We ran PBE on monoclinic Ge₃Si₈P in Cm (far pair) and found that its lattice constant a is 13.53 Å, its lattice constant b is 7.859 Å, its lattice constant c is 11.63 Å and its shortest distance between the two P atoms is 4.384 Å.

When cubic Cd₃HgTe₄ in Pm3̄m is calculated with PBEsol, the computed band gap is 0.00 eV. When Cd0.75Hg0.25Te (alloy, F-43m) is measured, the optical gap is 1.03 eV (film, electrodeposited, annealed at 300 C, optical absorption).

When Ga_Ni (6-fold site) in tetragonal Ni₃S₄ in I4₁/amd (1 in 12) is calculated with revPBE, the density of states within about 0.4 eV of the Fermi level is 0.558 states/eV per atom.

When orthorhombic Cs₂PbSnI₆ in Pmc2₁ is calculated with revPBE, the computed band gap is 2.18 eV. When CsPb0.5Sn0.5I3 (alloy, Pnma) is measured, the band gap is 1.34 eV (film, optical absorption).

We ran SCAN on rhombohedral GaAlSb₂ in R3m and found that its computed smallest direct gap is 0.385 eV.

We ran PBE0@PBE on the (010) monoclinic ZrS₂ surface in P2₁/c (12.7 Å film) and found that its electron affinity is 2.57 eV.

When monoclinic LiMg₂Sn in Cm is calculated with LDA, the shortest distance between two atoms is 2.913 Å.

When F_O (next to 3 Nb) in B-Nb₂O₅ in C2/c (1 in 20) is calculated with PBEsol, the lattice constant a is 12.93 Å, the lattice constant b is 4.888 Å, the lattice constant c is 5.528 Å, the mean distance from the doped site to its 3 nearest neighbours is 2.230 Å and the change in volume per atom is 1.096 %.